Calculated properties

We ran HSE06 hybrid DFT on Cd5STe4 [I-4] (+3.38% shear strain between [001] and [110]) and found that its calculated band gap is 1.46 eV.

We ran DFT-LDA on Mo3NbC2N2 [No. 164] and found that its density of states within about 0.2 eV of the Fermi level is 0.276 states/eV per atom.

We ran r2SCAN meta-GGA on B1 lanthanum monosulfide and found that its lattice constant a is 5.889 Å, its density is 5.559 g/cm³, its mean distance to the nearest neighbour is 2.945 Å and its mean distance from La to its 6 nearest neighbours is 2.945 Å. In experiments on it, a = 5.854 Å (cubic) and the density is 5.75 g/cm³ (cubic).

We ran PET-MAD-S 1.6+D3(BJ) (machine-learned potential) on TaLiN2 [No. 122] and found that its lowest optical phonon at the zone centre (negative if imaginary) is 162.8 cm⁻¹, its mean lattice thermal conductivity at 300 K is 14.41 W/(m K), its lattice thermal conductivity across the c axis at 300 K is 11.62 W/(m K), its lattice thermal conductivity along the c axis at 300 K is 19.99 W/(m K) and its mean lattice thermal conductivity at 300 K with a single isotope of each element is 14.45 W/(m K).

We ran HSE06 hybrid DFT on Ta3Ru [P4/mmm] and found that its calculated band gap is 0.00 eV.

We ran r2SCAN+rVV10 on Cr2MoVN4 [P3m1] and found that its formation energy is -0.75 eV per atom.

We ran DFT-LDA on TaZrC2 [No. 99] and found that its density of states within about 0.4 eV of the Fermi level is 0.282 states/eV per atom.

When Zn3PdRh2 [No. 123] (+1% (100) biaxial strain, out-of-plane dimension fixed) is calculated with HSE06 hybrid DFT, the density of states within about 0.2 eV of the Fermi level is 0.296 states/eV per atom, the energy relative to the unstrained cell is 3.115 meV/atom and the mean in-plane stress, positive in tension is 3.527 GPa.

When Sn2ZrC3 [No. 44] is calculated with PET-OMat-S (machine-learned potential) (remark: without LO-TO splitting), the highest zone-center phonon frequency is 617 cm⁻¹.

We ran DFT-LDA on ScHgRbF6 [No. 149] and found that its volume is 17.9 Å³ per atom.

When CdBeSi2As4 [No. 82] is calculated with BLYP, the volume is 23.0 Å³ per atom.

When SrO2 [C2/c] is calculated with r2SCAN+rVV10, the volume is 14.6 Å³ per atom. In experiments on SrO2 (I4/mmm), the volume is 13.76 Å³/atom (diffraction).